Calculated properties

Formula	Space group	Case	measured	Functional	Remark	Result
orthorhombic TiIrSi2	Pmc2_1	-	-	r²SCAN	-	electron-phonon mass enhancement parameter λ 0.508; conduction-electron mean free path at 300 K 3.229 nm
MgYAuCu	F-43m	-	-	r²SCAN	doubtful: two programs disagree under PBEsol	electron-phonon mass enhancement parameter λ 0.748
orthorhombic HfMoB2	Amm2	-	-	r²SCAN	-	electron-phonon mass enhancement parameter λ 0.123; conduction-electron mean free path at 300 K 24.74 nm
cubic NbW	Fd-3m	-	-	r²SCAN	-	electron-phonon mass enhancement parameter λ 0.372; conduction-electron mean free path at 300 K 12.35 nm
orthorhombic HfTaNb	Imma	-	HfTaNb (alloy, Im-3m): electron–phonon coupling constant 0.868 (by McMillan's formula, McMillan formula)	PBEsol	doubtful	electron-phonon mass enhancement parameter λ 1.382; conduction-electron mean free path at 300 K 1.030 nm
cubic NiCu7	Fm-3m	-	-	r²SCAN	-	electron-phonon mass enhancement parameter λ 0.092; conduction-electron mean free path at 300 K 39.44 nm
orthorhombic TiMo3	Cmcm	-	-	r²SCAN	-	electron-phonon mass enhancement parameter λ 0.351; conduction-electron mean free path at 300 K 9.555 nm
cubic BaLaPt4	F-43m	-	-	r²SCAN	-	electron-phonon mass enhancement parameter λ 0.694; conduction-electron mean free path at 300 K 4.099 nm
cubic MgLuPdAg	F-43m	-	-	r²SCAN	-	electron-phonon mass enhancement parameter λ 0.468; conduction-electron mean free path at 300 K 7.196 nm
cubic Mg2AuAg	Fm-3m	-	-	r²SCAN	-	electron-phonon mass enhancement parameter λ 0.275; conduction-electron mean free path at 300 K 22.10 nm
cubic TaPt3	Pm-3m	-	-	r²SCAN	doubtful	electron-phonon mass enhancement parameter λ 1.194; conduction-electron mean free path at 300 K 1.491 nm
cubic WPt3	Pm-3m	-	-	PBEsol	doubtful	electron-phonon mass enhancement parameter λ 1.262; conduction-electron mean free path at 300 K 1.290 nm
WP2	C2/m	-	-	r²SCAN	-	electron-phonon mass enhancement parameter λ 0.370; conduction-electron mean free path at 300 K 5.636 nm
Pt2CuAl5	Pm	-	-	r²SCAN	-	electron-phonon mass enhancement parameter λ 0.510; conduction-electron mean free path at 300 K 7.660 nm
monoclinic Ta2Nb2CN	Pm	same cell size and shape as Ta2V2CN	-	r²SCAN	-	electron-phonon mass enhancement parameter λ 0.374; conduction-electron mean free path at 300 K 9.673 nm
orthorhombic TiSe	Pnma	-	-	PBEsol	doubtful	electron-phonon mass enhancement parameter λ 0.259; conduction-electron mean free path at 300 K 4.727 nm
orthorhombic TaAlB	Cmcm	-	-	r²SCAN	-	electron-phonon mass enhancement parameter λ 0.404; conduction-electron mean free path at 300 K 8.852 nm
orthorhombic VMoN2	Amm2	-	-	r²SCAN	-	electron-phonon mass enhancement parameter λ 0.432; conduction-electron mean free path at 300 K 6.148 nm
orthorhombic AgCuAl2	Pmm2	-	-	r²SCAN	-	electron-phonon mass enhancement parameter λ 0.218; conduction-electron mean free path at 300 K 24.16 nm
cubic TiCu4Al	F-43m	-	-	r²SCAN	-	electron-phonon mass enhancement parameter λ 0.432; conduction-electron mean free path at 300 K 3.249 nm
cubic W3Nb	Pm-3n	-	-	r²SCAN	-	electron-phonon mass enhancement parameter λ 0.714; conduction-electron mean free path at 300 K 3.530 nm
orthorhombic Y3ZrN4	Cmmm	-	-	r²SCAN	-	electron-phonon mass enhancement parameter λ 0.341; conduction-electron mean free path at 300 K 12.22 nm
cubic Zr3In	Pm-3n	-	-	r²SCAN	-	electron-phonon mass enhancement parameter λ 0.586; conduction-electron mean free path at 300 K 2.939 nm
orthorhombic HfWSi	Ima2	-	-	r²SCAN	-	electron-phonon mass enhancement parameter λ 0.306; conduction-electron mean free path at 300 K 5.475 nm